DFT results

4H-ZnS (space group P63mc) by DFT (PBEsol) (remark: without LO-TO splitting) -> highest phonon wavenumber at q = 0 (without LO–TO splitting) 338 cm⁻¹ [lab value: ZnS (F-43m): highest zone-centre phonon = 277.5 cm⁻¹ (16 K, Raman scattering)]
K2PtCl4 (space group P4/mmm) by DFT (r2SCAN) (remark: without LO-TO splitting) -> highest phonon wavenumber at q = 0 (without LO–TO splitting) 329 cm⁻¹ [lab value: highest zone-centre phonon = 333 cm⁻¹ (powder, Raman)]